First-principles data

ordered Sn0.25Si0.75 (P3m1), +2% isotropic strain within the (0001) plane by PBE -> calculated band gap Eg 0.00 eV
BaMg2Sb2 (P-3m1), at 4.5 GPa by PET-OMat-S (machine-learned potential) -> cell volume per atom 29.9 Å^3/atom [measured: BaMg2Sb2 (P-3m1) at ambient pressure: volume = 31.92 Å³/atom (diffraction)]